Task: estimate the PBEsol result for MoTi3 (Immm, #71) (constrained to the V3Mo lattice).
Answer: electron-phonon coupling constant λ 1.100 and electrons' mean free path at 300 K 1.965 nm

Task: estimate the HSE06 result for NiAgV6 (Pm-3, #200).
Answer: formation energy 0.14 eV/atom

Task: estimate the PBEsol+SOC result for Sn2Al3RhTi3 (P-62m, #189) (constrained to the Sc3RhAl3Sn2 lattice).
Answer: density of states within about 0.2 eV of the Fermi level 1.028 states/eV per atom, largest spin moment on one atom 0.349 μB and largest orbital moment on one atom, in size 0.008 μB

Q: What does TM give for Al2AsSb (P3m1)?
A: The volume is 25.7 Å³/atom.

Task: estimate the r2SCAN+SOC result for TiMo3N4 (P-3m1).
Answer: volume 9.9 Å³/atom

Task: estimate the r2SCAN result for ordered Sr0.25Ca0.75S (P4/mmm, #123) (under uniaxial strain of -1.5% in the [110] direction).
Answer: lattice constant a 4.074 Å, lattice constant c 11.59 Å, density 2.901 g/cm³, mean distance to the nearest neighbour 2.839 Å, shortest distance from Ca to its first shell of neighbours 2.822 Å and longest distance from Ca to its first shell of neighbours 2.950 Å

Task: estimate the PBEsol result for YRbSeTe (R3m, #160).
Answer: elastic Debye temperature 214.0 K

Task: estimate the r2SCAN result for TaAgCo4 (F-43m) (on the lattice of TaRhCo4) (remark: doubtful; without LO-TO splitting).
Answer: highest zone-center phonon frequency 369 cm-1

Task: estimate the MN15-L result for PbBaS2 (Pm, #6) (constrained to the BaSnS2 lattice).
Answer: computed band gap 1.77 eV

Q: What does MACE-MPA-0 (machine-learned potential) give for GaAuS2 (R-3m, #166)?
A: The bulk modulus is 76 GPa.

Task: estimate the PBEsol result for Nb3S5Se (P3m1).
Answer: density of states within about 0.2 eV of the Fermi level 0.921 states/eV per atom

Q: What does AM05 give for rock-salt ZnO (Fm-3m) (+0.5% uniaxial strain along [001]) (remark: without LO-TO splitting)?
A: The highest zone-center phonon frequency is 254 cm-1.
Experiment gives ZnO (P63mc) a highest zone-centre phonon of 552 cm⁻¹ (the silent B1 mode, at 10 K, by inelastic neutron scattering, on a single crystal).

Q: What does LAK give for BiSn2Ca (P4/mmm, #123) (remark: doubtful: it includes the strain energy of another functional's geometry)?
A: The formation energy is -0.18 eV/atom.

Q: What does LAK give for HfAl2 (Cmmm) (remark: doubtful: it includes the strain energy of another functional's geometry)?
A: The formation energy is -0.44 eV/atom.

Task: estimate the rVV10 result for Nb3Te2 (I4/mmm, #139).
Answer: bulk modulus 62 GPa

Task: estimate the rVV10 result for SnIn2Cl2Br2 (C2/m, #12).
Answer: density 4.216 g/cm³, mean distance to the nearest neighbour 2.973 Å, lattice constant a 16.33 Å, lattice constant b 4.277 Å, lattice constant c 7.192 Å and β of the conventional cell 114.8 °